Calculated properties

When double perovskite barium nickel tungstate is calculated with PBEsol+U, the calculated energy band gap is 2.8 eV. Experimentally, it has a band gap of 3.2 eV (powder, UV-visible diffuse reflectance).
We ran HSE06 on orthorhombic Rb3Cs3Cl3IBr2(1 0 0) in Cmm2 (8.7 Å thick film) and found that its calculated energy band gap is 4.7 eV.
When a nanosheet of rhombohedral MoSeTe in R3m (3L) is calculated with HSE06@PBE, the calculated energy band gap is 0.7 eV.
When a nanosheet of ordered GeTe0.25Se0.75 is calculated with SCAN, the calculated energy band gap is 1.1 eV.
We ran PBE+D3 on a nanosheet of monoclinic SnSSe in C2/m (3L) and found that its calculated energy band gap is 0.9 eV. Measurements on SnSSe (alloy, P-3m1) find a band gap of 1.59 eV (nanostructure, diffuse reflectance).
We ran PBEsol on the (001) surface of GdN in Fm-3m (19.7 Å film) and found that its calculated energy band gap is 0.0 eV. In experiments on GdN (Fm-3m), the band gap is 0.95 eV (film, 95 nm, optical absorption).
We ran r2SCAN on LaScNb2O8 in I-4 and found that its calculated energy band gap is 3.9 eV.
When the (11-20) surface plane of hexagonal cadmium(II) sulfide (CdS) in P63/mmc (15.3 Å thick film) is calculated with HSEsol, the calculated energy band gap is 1.9 eV. As measured, bulk CdS (P63mc) has a band gap of 2.4 eV (295 K).
When a slab cut parallel to the (010) plane of ordered Ta0.25Nb0.75Ru (thickness ≈ 12 Å, indices referred to the ordered cell, V substituted for the outermost Nb) is calculated with PBEsol, the calculated energy band gap is 0.0 eV.
We ran HSE06@PBE on wurtzite magnesium telluride in P63mc and found that its calculated energy band gap is 3.1 eV. In experiments on it, the band gap is 3.49 eV (β, wurtzite, direct).
We ran PBE on orthorhombic tridymite (silicon dioxide) in C2221 and found that its calculated energy band gap is 6.3 eV. When SiO2 (amorphous, fused silica) is measured, the band gap is 9.0 eV (298 K).
When rocksalt silver(I) chloride in Fm-3m is calculated with rSCAN, the calculated energy band gap is 1.4 eV. In experiments on it, the band gap is 3.0 eV.
We ran WC on B27 titanium monosilicide(0 0 1) (5.0 Å thick film) and found that its calculated energy band gap is 0.0 eV. Experimentally, bulk TiSi (Pnma) has a band gap of 0 eV (metallic, no gap).
We ran WC on a sheet of ZrSn2SeS5 and found that its calculated energy band gap is 0.8 eV.
We ran LDA on L12 Fe3Pt in Pm-3m and found that its calculated energy band gap is 0.0 eV.
We ran PBEsol on LuAlTa2O8 in Immm and found that its calculated energy band gap is 2.5 eV.
When tetragonal AGS(1 1 0) (8.0 Å thick film) is calculated with PBE+D3(BJ), the calculated energy band gap is 2.0 eV. Experimentally, bulk AgGaS2 (I-42d) has a band gap of 2.75 eV (298 K).
We ran HSE06@PBE on the (1 1 0) surface plane of muriate of potash (KCl) (6.6 Å thick film) and found that its calculated energy band gap is 5.4 eV. In the lab, bulk KCl (NaCl structure, Fm-3m) shows a band gap of 8.5 eV (approximate value).
We ran PBE0+D3(BJ)-ATM on rhombohedral InCdScO4 in R3m and found that its calculated energy band gap is 3.5 eV.
When beta-NaFeO2-type magnesium silicon nitride is calculated with PBEsol+D3, the calculated energy band gap is 3.9 eV. In experiments on MgSiN2 (Pna21), the band gap is 5.6 eV (X-ray emission and absorption).
We ran HSE06@PBE on zincblende zinc(II) sulfide and found that its calculated energy band gap is 3.4 eV. When it is measured, the band gap is 3.54 eV (β, 300 K).
We ran r2SCAN on cubic Cu2Cr6CN in Fm-3m and found that its calculated energy band gap is 0.0 eV.
We ran HSE06@PBE on LiC in Immm and found that its calculated energy band gap is 4.6 eV.
We ran PBE on monoclinic ordered Cd0.25Zn0.75S0.75Te0.125Se0.125 in Pm and found that its calculated energy band gap is 0.6 eV.